Calculated properties

At the DFT (r2SCAN) level, FeSbSe (P21/c) (+1.2% biaxial strain in the (001) plane) shows a computed lowest direct bandgap of 0.753 eV.
According to hybrid DFT (HSE06), MoS3 (Pnma) has a computed lowest direct bandgap of 1.905 eV.
According to DD-r2SCANH, SbSeBr (P63mc) has a computed lowest direct bandgap of 1.641 eV.
At the HSE06+D3 level, InSb3S2Te4 (Pm) (+2% biaxial strain in the (001) plane, other dimensions held) shows a computed lowest direct bandgap of 1.112 eV, an elastic strain energy of 5.900 meV per atom and a mean in-plane stress (negative in compression) of 1.488 GPa.
According to mTASK, Fr2PtF6 (Fm-3m) (on the lattice of Fr2NiF6) has a computed lowest direct bandgap of 3.894 eV.
At the hybrid DFT (HSE06) level, Mg2InSbO6 (R3) (+1% uniaxial strain along [0001]) shows a computed lowest direct bandgap of 4.145 eV, a median of the optical transition energies of 11.33 eV, an elastic strain energy of 0.737 meV per atom and an axial stress under uniaxial loading (tensile positive) of 2.283 GPa.
According to r2SCANh, CuAg5As2S8 (C2) (at 2 GPa) has a computed lowest direct bandgap of 1.474 eV.
According to DFT (r2SCAN), Sc5AlN6 (P4/mmm) has a computed lowest direct bandgap of 0.404 eV.
At the DFT-PBEsol level, Mg4CdZnS6 (P2/m) shows a computed lowest direct bandgap of 1.651 eV.
At the DFT (r2SCAN) level, YSbCu2Te4 (P2/m) shows a computed lowest direct bandgap of 1.232 eV.
In the lab, BP (F-43m) shows a smallest direct gap of 4.25 eV (film, photo- and electroreflectance). According to GFN1-xTB (tight binding), wurtzite BP (P63mc) (+4.5% shear strain between [1-100] and [11-20]) has a computed lowest direct bandgap of 2.244 eV.
According to HSE06+D3, ZrTiS4 (P2/m) (+3% biaxial strain in the (100) plane, other dimensions held) has a computed lowest direct bandgap of 1.485 eV, an elastic strain energy of 18.02 meV per atom and a mean in-plane stress (negative in compression) of 4.581 GPa.
At the hybrid DFT (HSE06) level, Li2HPS4 (P1) (-3% uniaxial strain along [100]) shows a computed lowest direct bandgap of 3.763 eV, an elastic strain energy of 1.282 meV per atom and an axial stress under uniaxial loading (tensile positive) of -0.668 GPa.
According to HSE06+D3, CO2 (Pbcn) has a computed lowest direct bandgap of 8.337 eV.
At the hybrid DFT (HSE06) level, CaTiN2O8 (C2/m) shows a computed lowest direct bandgap of 3.336 eV.
According to DFT (r2SCAN), Rb2Pt3S4 (Fmmm) (-2% biaxial strain in the (001) plane) has a computed lowest direct bandgap of 1.728 eV.